zinc-blende ZnS in F-43m, (110) surface, 9.5 Å film by DFT-PBEsol -> CBM depth below vacuum 3.6 eV [experimental value: electron affinity = 3.8 eV ((110) face, photoemission ionisation energy minus band gap)]
Sc4InN5 in I4/m by DFT (LDA) -> hole effective mass mh* harmonically averaged over directions 0.427 m₀
orthorhombic PtCeSi₂(001) slab in No. 63, 8.5 Å thick film by DFT-PBE -> surface energy γ 1.2 J m⁻²
orthorhombic SnCuMn₂(100) slab in No. 40, 4.3 Å thick film by DFT-PBEsol -> electronic density of states near the Fermi level (within about 0.2 eV) 1.083 states/eV per atom, DOS spin polarization near EF -45.07 %, largest atomic spin magnetic moment 3.274 μB